r²SCAN gives CoRu₄Mo (R3, rhombohedral) (+1.6% (0001) biaxial strain) an average DOS within approximately ±0.2 eV of the Fermi level of 1.160 states/eV per atom, an E(ε) − E(0) of 11.71 meV/atom and an average in-plane stress (tensile positive) of 8.563 GPa.

GGA-PBEsol gives LuRh2PtB (P4/mmm) an average volume per atom of 14.3 Å³/atom.

HISS predicts that TiTe (Pnma, orthorhombic) (with the lattice vectors of ZrTe) has a calculated electronic band gap of 0.00 eV.

GGA-PBEsol predicts that Cd₂Be₂Se₃Te (Pm, monoclinic) has a direction-averaged hole mass m_h (harmonic mean) of 0.272 m_0, a Voigt–Reuss–Hill shear modulus of 22.18 GPa, a Young's modulus (Voigt–Reuss–Hill average) of 58.54 GPa, a Poisson's ratio (Voigt–Reuss–Hill average) of 0.320 and a polycrystalline longitudinal sound velocity of 3.947 km s⁻¹.

GLLB-SC predicts that HfO2 (P42/nmc) (+2% uniaxial strain along [110]) has a calculated electronic band gap of 7.63 eV. As measured, unstrained HfO2 (phase not stated) has a band gap of 5.9 eV.

r²SCAN gives chalcopyrite ZnGeP₂ (-1.5% (001) biaxial strain) an average volume per atom of 19.6 Å³/atom. As measured, unstrained ZnGeP2 (I-42d) has a volume of 20.05 Å³/atom (diffraction).

GGA-PBEsol predicts that Pt₃Nb (I4/mmm, tetragonal) has a formation energy from the elements of -0.68 eV/atom.

r²SCAN predicts that Ir₅Cr (Cmmm, orthorhombic) (with the lattice vectors of CrCu₅) (remark: without LO-TO splitting) has a top zone-centre optical mode of 321 cm-1.

OFR2 predicts that stannite Cu2HgSiTe4 (I-42m) (+1% biaxial strain in the (110) plane) (remark: doubtful: the gap is so narrow that the bands may be crossed or inverted) has a calculated direct band gap of 0.070 eV.

r²SCAN gives Nb₂LuLaO₈ (Cm, monoclinic) (+2% (001) biaxial strain) a softest optical mode frequency at q = 0 (negative if unstable) of -98.53 cm-1, an average ε_∞ of 4.841 and a directionally averaged long-wavelength refractive index of 2.200.

HSE predicts that Hf₂N₂Se (P6₃/mmc, hexagonal) (+0.75% (0001) biaxial strain) has an average volume per atom of 15.1 Å³/atom.

HSE predicts that InLiTe₂ (P3m1, trigonal) has a calculated electronic band gap of 1.01 eV. Measurements on InLiTe2 (tetragonal, I-42d) find a band gap of 1.5 eV (direct).

SevenNet-l3i5 (machine-learned potential) gives Mg₂SrSi₂ (I4/mmm, tetragonal) an elastic constant C44 of 22.77 GPa, a Poisson's ratio (Voigt–Reuss–Hill average) of 0.309, a polycrystalline longitudinal sound velocity of 5.248 km s⁻¹, a polycrystalline transverse sound velocity of 2.761 km s⁻¹ and a Debye temperature from elastic wave velocities of 324.8 K.

PBE0+SOC predicts that InCdGaF6 (P312) (+3.6% biaxial strain in the (0001) plane) has a calculated electronic band gap of 4.20 eV.

GGA-PBEsol gives HgAgCuSiTe₄ (I-4, tetragonal) a Voigt–Reuss–Hill shear modulus of 18.36 GPa, a Young's modulus (Voigt–Reuss–Hill average) of 49.31 GPa, a frequency of the highest optical mode at Γ in the computed cell of 341.5 cm-1, a ΔH_mix relative to Cu₂HgSiTe₄ (I-42m) and Ag₂HgSiTe₄ (I-42m) of -0.527 meV/atom, a Poisson's ratio (Voigt–Reuss–Hill average) of 0.343 and a polycrystalline longitudinal sound velocity of 3.427 km s⁻¹.

r2SCAN+D3(BJ) predicts that KGaGeS4 (I-4) has a formation energy from the elements of -0.94 eV/atom.